NaMgSnPS [P63mc] by r2SCAN+rVV10 => magnetization M 0.00 μ_B/atom
CdZn2Ga4Ge3N10 [P2_1] by HSE06 => theoretical electronic band gap 2.73 eV
K2MoO4 [Fd-3m] by DD-r2SCANH with spin-orbit coupling => theoretical electronic band gap 8.30 eV
NiPt3Si4 [Pm] by PBEsol => magnetization M 0.00 μ_B/atom
Y11AgNb3ReO28 [P1] by G0W0 from r2SCAN, before the exciton => one-shot GW bandgap before subtracting the exciton binding energy 2.00 eV
CuBe3 [P-4m2], (111) surface plane by r²SCAN => surface formation energy 2.47 J/m2
Fe4Co5 [I4/mmm], (110) surface plane by r²SCAN => surface formation energy 2.47 J/m2
MnRhB2 [P21/c], (012) surface by r²SCAN => surface formation energy 1.71 J/m2
Hf3Ni4Si4 [Immm], (110) surface, no spin by r²SCAN => surface formation energy 2.46 J/m2
BaSrTi2O6 [P4/mmm] by r²SCAN => crystallographic density D_x 5.61 g/cm³, E_compound − E_competing phases 5 meV per atom, cohesive energy 6.45 eV/atom
orthorhombic CaVO3 by r2SCAN+U => crystallographic density D_x 4.28 g/cm³, E_compound − E_competing phases -2 meV per atom; vs experiment: density 4.291 g/cm³ (perovskite type, X-ray cell volume)
Ni3Te [I4/mmm] by r²SCAN (remark: the magnetic order is undecided) => magnetization M 0.00 μ_B/atom
SnSb2I2 [P-3m1], (0001) surface plane by r2SCAN+rVV10 => surface formation energy 0.12 J/m2
Mo2Re3O2N8H5 [Cm] by r2SCAN+rVV10 => crystallographic density D_x 8.18 g/cm³, E_compound − E_competing phases -16 meV per atom
face-centered tetragonal In by r²SCAN => average volume per atom 26.4 Å³ per atom; vs experiment: volume 26.02 Å³/atom (diffraction)
Sr2MgOsSi2 [P4/nmm] by PBEsol => magnetization M 0.00 μ_B/atom